Crystal & Symmetry & System & Theory & Result & lab value \\
\hline
rhombohedral Sb & R-3m & (0001) biaxial strain, ε = +1.2% & DFT-PBE & lattice parameter a 4.430 angstrom; unit cell dimension c 11.35 angstrom; mass density 6.293 g/cm3; average nearest-neighbor distance ⟨dNN⟩ 2.969 angstrom; minimum first-shell distance around Sb 2.969 angstrom; distance from Sb to its farthest first-shell neighbor 2.969 angstrom & unstrained Sb (A7, alpha-arsenic type, R-3m): a = 4.3, c = 11.252 Å; unstrained Sb (antimony, A7 (arsenic type), R-3m): density 6.7 g/cm³ \\
Pb3TeO6 & Cmcm & - & r²SCAN+rVV10 & volume 20.0 A^3/atom & - \\
ZrSnTe4 & - & sheet, biaxially strained in plane by -0.8% & DFT-PBE & vacuum work function 5.18 eV & - \\
Ta2Co & I4/mcm & - & DFT-PBEsol & volume 15.0 A^3/atom & volume 15.49 Å³/atom (diffraction) \\